Relaxed structures from a DFT study of Ge (Fd-3m) with Se on 1.56% of the Ge sites (6.8×10²⁰ cm⁻³); periodic array of neutral dopants, at the undoped r2SCAN lattice

They can include metastable forms, forms that only their symmetry keeps from distorting, and reference structures, such as a clean host or a free molecule. Many lattices were held, and may come from another functional.

A doped cell (63 Ge and 1 Se atoms), relaxed in r2SCAN on the undoped crystal's lattice:
64
Lattice="11.353 0 0 0 11.353 0 0 0 11.353" pbc="T T T"
Ge 0.727 0.724 0.727
Ge 6.369 0.696 0.727
Ge 3.553 3.55 0.712
Ge 9.238 3.565 0.727
Ge 0.712 6.391 0.712
Ge 6.384 6.381 0.712
Ge 3.543 9.222 0.712
Ge 9.21 9.207 0.727
Ge 4.962 2.13 2.133
Ge 10.645 2.13 2.138
Ge 2.129 4.967 2.129
Ge 7.804 4.972 2.133
Ge 4.967 7.805 2.129
Ge 10.645 7.8 2.133
Ge 2.133 10.642 2.133
Ge 7.804 10.642 2.138
Ge 3.548 0.71 3.548
Ge 9.224 0.71 3.548
Ge 6.384 3.55 3.543
Ge 3.548 6.386 3.548
Ge 9.224 6.386 3.548
Ge 0.712 9.222 3.543
Ge 0.712 3.55 3.553
Ge 6.384 9.222 3.553
Ge 2.133 2.13 4.962
Ge 7.804 2.13 4.957
Ge 4.967 4.967 4.967
Ge 10.645 4.972 4.962
Ge 2.129 7.805 4.967
Ge 7.804 7.8 4.962
Ge 4.962 10.642 4.962
Ge 10.645 10.642 4.957
Ge 0.727 0.696 6.369
Ge 6.369 0.724 6.369
Ge 3.543 3.55 6.384
Ge 9.21 3.565 6.369
Ge 0.712 6.381 6.384
Ge 6.384 6.391 6.384
Ge 3.553 9.222 6.384
Ge 9.238 9.207 6.369
Ge 10.733 2.219 7.715
Ge 7.715 10.553 7.715
Ge 4.957 2.13 7.804
Ge 2.133 4.972 7.804
Ge 7.804 4.977 7.804
Ge 4.962 7.8 7.804
Ge 10.645 7.796 7.804
Ge 2.138 10.642 7.804
Ge 3.548 0.71 9.224
Se 9.224 0.71 9.224
Ge 0.727 3.565 9.238
Ge 6.369 3.565 9.21
Ge 3.548 6.386 9.224
Ge 9.224 6.386 9.224
Ge 0.727 9.207 9.21
Ge 6.369 9.207 9.238
Ge 2.138 2.13 10.645
Ge 4.962 4.972 10.645
Ge 10.645 4.977 10.645
Ge 2.133 7.8 10.645
Ge 7.804 7.796 10.645
Ge 4.957 10.642 10.645
Ge 7.715 2.219 10.733
Ge 10.733 10.553 10.733
